Calculated properties

r2SCAN+rVV10 predicts that monoclinic ZnIn2I4 in P21 has a theoretical density of 4.99 g/cm3, a formation energy ΔEcp relative to the most competing phases of 18 meV atom⁻¹ and an energy of cohesion of 2.40 eV atom⁻¹. DFT-PBEsol gives orthorhombic Na2GeS3 in Cmc21 a heat of formation of -0.83 eV atom⁻¹. DFT-HSE06 predicts that tetragonal strontium hydride chloride (SrHCl) in P4/nmm has a heat of formation of -1.69 eV atom⁻¹. DFT-r2SCAN gives SrPd9Sb2P3 in P4mm a highest Γ-point phonon frequency without LO–TO splitting of 330 cm-1, a frequency of the lowest-lying optical mode of 43 cm-1 and a ν(Sr) for oscillation in unison with its own images of 147 cm-1. DFT-r2SCAN predicts that Ag2Al in Cmcm has a heat of formation of -0.05 eV atom⁻¹. DFT-r2SCAN gives Lu4Pt3 in P4/mmm a theoretical electronic band gap of 0.00 eV. r2SCAN+D4 gives trigonal GaAlN2H4 in P3m1 a heat of formation of -0.53 eV atom⁻¹. r2SCAN+D4 predicts that trigonal Hg3SiSe2F6 in P-3m1 has a volume per atom of 16.8 Å³ per atom. r2SCAN, from the optical spectrum gives LiMgCd in Cmcm a free-carrier plasma frequency ωp of 6.66 eV. DFT-r2SCAN gives NaIr2O6 in P-31m a theoretical density of 7.16 g/cm3, a formation energy ΔEcp relative to the most competing phases of 30 meV atom⁻¹, an energy of cohesion of 4.55 eV atom⁻¹ and a DOS at the Fermi level of 0.10 per eV per atom. DFT-r2SCAN predicts that orthorhombic LaAgOF2 in Pnma has a theoretical density of 5.84 g/cm3 and an energy of cohesion of 5.16 eV atom⁻¹. vdW-DF-cx gives rhombohedral Tl4(OH)Cl3 in R3m a magnetic moment per atom of 0.00 μB per atom. DFT-r2SCAN gives monoclinic MgAu2O4 in C2/c (temperature: 300) a four-phonon scattering fraction for heat-carrying modes at 300 K from the Boltzmann transport equation with r2SCAN of 10 % and a phonon mean free path at 50% cumulative lattice thermal conductivity at 300 K (BTE, r2SCAN) of 37.2 nm. DFT-r2SCAN gives triclinic Cs9Mo6Re5O40 in P1 an ε∞ of 2.72, a lowest Γ-point optical vibrational wavenumber of 19 cm-1 and a highest phonon frequency at Γ with the non-analytical term correction of 1004 cm-1. DFT-HSE06 gives monoclinic Tl2SnS3 in C2/m a theoretical electronic band gap of 1.40 eV. In experiments on it, the band gap is 1.44 eV (monoclinic). DFT-r2SCAN predicts that orthorhombic BaNb6O16 in Amm2 has a formation energy ΔEcp relative to the most competing phases of 23 meV atom⁻¹. r2SCAN+rVV10 predicts that tetragonal thallium monotelluride (TlTe) in I4/mcm has a transport spin polarisation Pt (negative for minority spin) of 0.0 %, a √⟨v_F²⟩ of 4.76 10⁵ m/s, a lowest intraband plasma frequency over all polarization directions of 1.23 eV, a ρ × λ of 54.2 10⁻¹⁶ Ω m², a best-axis resistivity scaling figure of merit ρ0 × λ of 26.2 10⁻¹⁶ Ω m² and a product of bulk resistivity and mean free path along the least favourable axis of 116.2 10⁻¹⁶ Ω m². r2SCAN+rVV10 predicts that cubic lithium hydroxide (LiOH) in P213 has a volume per atom of 8.1 Å³ per atom. Measurements on LiOH (P4/nmm) find a volume of 9.08 Å³/atom (diffraction). DFT-r2SCAN gives Ca7Mg5Te4O24 in R3 (remark: without LO-TO splitting) an ω_max(Γ) of 783 cm-1. DFT-r2SCAN predicts that hexagonal Zr2PN in P63/mmc has a heat of formation of -1.66 eV atom⁻¹. r2SCAN+rVV10 gives tetragonal SrInSn2 in I4/mcm a heat of formation of -0.44 eV atom⁻¹. r2SCAN+rVV10 predicts that orthorhombic Na2InPb in Pmmm has a width of the transparency window above the lowest plasmon of 0.00 eV, a width of the photon-energy range with indefinite permittivity of 0.52 eV, a CIE 1976 a,b chroma of 8, a lightness in CIE L*a*b* colour space of 87, an a* value of -1 and a CIE 1976 colour parameter b* of -8. r2SCAN+rVV10 predicts that trigonal GeBr in P-3m1 has a volume per atom of 29.8 Å³ per atom. DD-r2SCANH with spin-orbit coupling gives orthorhombic TlCaF3 in Pnma a lowest direct band-to-band transition energy minus band gap in DD-r2SCANH of 0.00 eV. DFT-r2SCAN predicts that K2Li2(SeO3)(SeO4) in Pc has a theoretical smallest valence-to-conduction band separation at the same k-point of 4.40 eV. DFT-r2SCAN predicts that rhombohedral BiTi2PS2 in R-3m has a heat of formation of -1.14 eV atom⁻¹. r2SCAN+rVV10 predicts that orthorhombic NaSnI3 in Imm2 has a splitting between the top two valence bands at the VBM of 1.17 eV, a minimum CB to CB+1 separation ΔE_min around the CBM of 1.41 eV and a smallest separation ΔE_min to the next band for near-edge hole states of 1.03 eV. PBEsol with the coupling to phonons gives cubic ZrCu2Zn in Fm-3m a Sommerfeld coefficient of 4.07 mJ/(mol K²). Boltzmann equation in PET-MAD, on a structure that the potential relaxed and DFT didn't gives trigonal ZrIBr in P-3m1 (temperature: 300) an isotropic average of the lattice thermal conductivity κl at 300 K from MLP-based BTE calculations of 11.52 W m-1 K-1, a lattice thermal conductivity along the most conductive direction at 300 K from the Boltzmann transport equation with a machine-learned potential of 16.98 W m-1 K-1, a phonon thermal conductivity κph in the direction where it is lowest, from the Boltzmann equation with an ML potential at 300 K of 0.59 W m-1 K-1, an anisotropy factor κ_lat(max)/κ_lat(min) at T = 300 K from the BTE with MLIP force constants of 28.92, a mean lattice contribution to the thermal conductivity at 300 K with all elements monoisotopic (Boltzmann equation, machine-learnt potential) of 11.71 W m-1 K-1 and a mean frequency-normalised phonon linewidth at 300 K from MLIP-based Boltzmann transport of 0.7 %. r2SCAN+rVV10 predicts that CsNaSe in P4/nmm has a volume per atom of 32.8 Å³ per atom. Experimentally, CsNaSe (P4/nmm) has a volume of 33.56 Å³/atom (diffraction). Boltzmann equation in PET-OMAD, on a structure that the potential relaxed and DFT didn't gives monoclinic Cs2NbSbO6 in P21/m (temperature: 300) an isotropic average of the lattice thermal conductivity κl at 300 K from MLP-based BTE calculations of 0.79 W m-1 K-1, a lattice thermal conductivity along the most conductive direction at 300 K from the Boltzmann transport equation with a machine-learned potential of 1.43 W m-1 K-1, a phonon thermal conductivity κph in the direction where it is lowest, from the Boltzmann equation with an ML potential at 300 K of 0.36 W m-1 K-1, an anisotropy factor κ_lat(max)/κ_lat(min) at T = 300 K from the BTE with MLIP force constants of 4.03, a mean lattice contribution to the thermal conductivity at 300 K with all elements monoisotopic (Boltzmann equation, machine-learnt potential) of 0.79 W m-1 K-1 and a mean frequency-normalised phonon linewidth at 300 K from MLIP-based Boltzmann transport of 6.0 %. DFT-HSE06 gives BaHgO2 in P63/mmc an ε∞ of 3.27, a lowest Γ-point optical vibrational wavenumber of 13 cm-1 and a highest phonon frequency at Γ with the non-analytical term correction of 727 cm-1.